Calculated properties

With HISS, we obtain for Ag3NbS2TeSe [Cm] (under biaxial strain of -1% in the (001) plane) a calculated band gap of 2.32 eV.
Calculations on MgYCuGa intermetallic [F-43m] with PBEsol yield a density of states within about 0.2 eV of the Fermi level of 0.344 states/eV per atom, a mean Fermi velocity of 7.384 10⁵ m/s, a shear modulus (Hill average) of 37.26 GPa, a Young's modulus (Hill average) of 95.66 GPa, an elastic constant C11 of 106.7 GPa and an elastic constant C12 of 57.10 GPa.
With r2SCAN+D3(BJ), we obtain for In2Sc3N5 [C2/m] a volume of 11.8 Å³ per atom.
Calculations on Ti2Pt intermetallic [I4/mmm] with HSE06 yield a density of states within about 0.2 eV of the Fermi level of 0.421 states/eV per atom and a mean Fermi velocity of 6.600 10⁵ m/s.
Calculations on Cd2HgSeTe2 [Cm] with PBEsol yield a lowest optical phonon at the zone centre (negative if imaginary) of 26.97 cm⁻¹.
Calculations on BaS3 (barium sulfide) [Aea2] (uniaxially strained by -2.4% along [010]) with r²SCAN (remark: without LO-TO splitting) yield a highest zone-center phonon frequency of 476 cm⁻¹.
Calculations on GaPOS3 [P1] (uniaxially strained by -2.4% along [001]) with HSE06 yield a calculated smallest direct gap of 4.239 eV.
Calculations on Ba2PbSrO4 (barium lead strontium oxide) [P4/mmm] with HSE03 (remark: doubtful: the cell and its end members may not have kept one structure) yield an energy of mixing from Ba3SrO4 and Pb3SrO4 in the Pm-3m structure of -14.54 meV/atom.
Calculations on NbAs2 (niobium arsenide) [C2/m] (under biaxial strain of +3% in the (100) plane) with rev-vdW-DF2 yield a volume of 19.4 Å³ per atom. Experiment gives unstrained NbAs2 (C2/m) a volume of 18.01 Å³/atom (295 K, diffraction).
Calculations on SrTe (strontium telluride) [P6_3/mmc] with vdW-DF-cx yield a volume of 37.1 Å³ per atom.
With HISS, we obtain for BaSb2O6 [Pbam] a volume of 13.4 Å³ per atom. Experimentally, BaSb2O6 (P-31m) has a volume of 15.59 Å³/atom (294 K, diffraction).
With PBEsol+D3(BJ), we obtain for Mg4STe3 [Pmn2_1] a mean electron effective mass of 0.19 electron masses.
Calculations on TiSTe [P-6m2] with r2SCAN+D3(BJ) yield a density of 5.022 g/cm³, a mean distance to the nearest neighbour of 2.615 Å, a lattice constant a of 3.494 Å, a lattice constant c of 12.98 Å and a mean distance from the Ti site to its 6 nearest neighbours of 2.615 Å.
With GFN1-xTB (tight binding), we obtain for Ge5Si3 [R3m] (uniaxial ε_[11-20] = +2.4%, ε⊥ = 0) an energy relative to the unstrained cell of 5.180 meV/atom and a uniaxial stress, positive in tension of 2.853 GPa.
With PBEsol, we obtain for PrFe2SiGe [Cmcm] a formation energy of -0.62 eV per atom.
Calculations on Hg6S2TeSe3 [P1] with r²SCAN yield a highest zone-centre vibration of the computed cell of 254.9 cm⁻¹ and an energy of mixing from Hg3SSe2 and Hg3STe2 in the Cmc21 structure of 3.295 meV/atom.
With r²SCAN, we obtain for K6B2Sb2AsP [P1] a formation energy of -0.43 eV per atom.
Calculations on Rb2PdF5 [P4/mmm] (+2.4% biaxial strain in the (100) plane, other dimensions held) with HSE06 yield a calculated band gap of 0.00 eV.
Calculations on Ti2Mo2C3 (titanium molybdenum carbide) [C2/m] (under biaxial strain of +2.25% in the (001) plane) with AM05 yield a calculated band gap of 0.00 eV.
With HSE06, we obtain for La2Cu3Ge [Pmm2] (on the lattice of La2Zn3Ge) a density of states within about 0.2 eV of the Fermi level of 0.508 states/eV per atom.
Calculations on Cd6HgSe3Te4 [R3m] with PBEsol yield a formation energy of -0.41 eV per atom.
Calculations on Sc2Ru3Sn intermetallic [Cmmm] with HSE06 yield a bulk modulus of 177 GPa.
With r²SCAN, we obtain for AuIn2 intermetallic [Fm-3m] (uniaxially strained by +0.75% along [110]) a density of 9.959 g/cm³, a mean distance to the nearest neighbour of 2.845 Å, a shortest distance from Au to its first shell of neighbours of 2.845 Å, a longest distance from Au to its first shell of neighbours of 2.851 Å and a mean transverse strain of -0.334 %. As measured, unstrained AuIn2 (Fm-3m) has a density of 10.3 g/cm³.
Calculations on Au2HPS4 [P1] with r²SCAN yield a static dielectric constant of 5.5.
With r²SCAN, we obtain for Sc2TeS [P63/mmc] (on the lattice of Y2TeS) (remark: doubtful) a resistivity at 300 K of 94.1 μΩ cm.
Calculations on MoNi2 intermetallic [C2/c] with HSE06 (remark: doubtful: it includes the strain energy of another functional's geometry) yield a formation energy of 0.14 eV per atom.
With PET-OMAD-S (machine-learned potential), we obtain for PdSnSe2 (palladium tin selenide) [R-3m] a shear modulus (Hill average) of 28.90 GPa, a Young's modulus (Hill average) of 77.74 GPa, an elastic constant C11 of 121.6 GPa, an elastic constant C12 of 61.64 GPa, an elastic constant C13 of 71.31 GPa and an elastic constant C33 of 101.0 GPa.
Calculations on CaZn3Se3Te [R3m] with AM05 (remark: doubtful: it includes the strain energy of another functional's geometry) yield a formation energy of -0.79 eV per atom.
Calculations on MoP2 (molybdenum phosphide) [Cmc2_1] with LDA yield a density of states within about 0.2 eV of the Fermi level of 0.176 states/eV per atom.
With HSE06, we obtain for Mg2TiGeO6 [C2/m] (on the lattice of Mg2SiGeO6) a calculated smallest direct gap of 3.852 eV.
With HISS, we obtain for TiO2 (titanium oxide) [Pna2_1] (uniaxially strained by +1% along [010]) a calculated band gap of 5.75 eV. Experiment gives TiO2 (TiO2(B)) a band gap of 3.0 eV (n-type).
With vdW-DF-cx, we obtain for GaAl3N2P2 [P3m1] (remark: doubtful: it includes the strain energy of another functional's geometry) a formation energy of -0.61 eV per atom.